DFT results

formula  symmetry  case  functional  remark  result  lab value
TiWO₄  Cmmm  -  revPBE  -  density of states within about 0.2 eV of the Fermi level 0.625 states/eV per atom  -
PbO  Cmce  -  rev-vdW-DF2  -  density 9.715 g/cm³; mean distance to the nearest neighbour 2.253 Å; lattice constant a 4.935 Å; lattice constant b 5.142 Å; lattice constant c 12.03 Å; mean distance from the Pb site to its 4 nearest neighbours 2.423 Å  PbO (tetragonal, P4/nmm): density 9.355 g/cm³
silver bismuth diselenide (AgBiSe₂)  P4/mmm  -  PET-OMat-S (machine-learned potential)  -  volume 25.5 Å³/atom  AgBiSe2 (R-3m): volume 24.77 Å³/atom (diffraction)
GaIn3N4  P3m1  -  hybrid DFT (HSE06)  -  calculated band gap 1.00 eV  -
Ti4S3Se3Te2  Pm  on the lattice of Mo4S3Se3Te2  PBE+D3(BJ)  doubtful  density of states within about 0.4 eV of the Fermi level 0.635 states/eV per atom  -
MgInCH  P4/mmm  -  SevenNet-l3i5 (machine-learned potential)  -  lowest optical phonon at the zone centre (negative if imaginary) -423.9 cm⁻¹  -
Sn2GeC2  Imm2  -  PET-OMAD-S (machine-learned potential)  doubtful: the cells may differ in a second way, such as a distortion that only some of them made, so their differences needn't come from the stated change  volume 19.7 Å³/atom  -
Sc₂AlN₃  Immm  +2.25% [001]/[100] shear strain  PET-OMAD-S (machine-learned potential)  without LO-TO splitting  highest zone-center phonon 639 cm-1  -
NaLiSe  F-43m  biaxial ε∥ = -0.75%, (001) plane  DFT (PBE)  without LO-TO splitting  highest zone-center phonon 242 cm-1  -
VAlO3  R32  +3% uniaxial strain along [11-20]  MACE-MPA-0 (machine-learned potential)  -  energy relative to the unstrained cell 5.878 meV/atom; uniaxial stress, positive in tension 6.556 GPa  -
ordered In₀.₅Ga₀.₅Sb  P3m1  +1.5% [1-100] uniaxial strain  PET-OMAD-S (machine-learned potential)  -  volume 31.7 Å³/atom  -
cassiterite (tin(IV) oxide)  -  biaxial ε∥ = -0.75%, (110) plane  PET-MAD-S 1.6+D3(BJ) (machine-learned potential)  -  energy relative to the unstrained cell 2.467 meV/atom; mean in-plane stress, positive in tension -4.362 GPa  -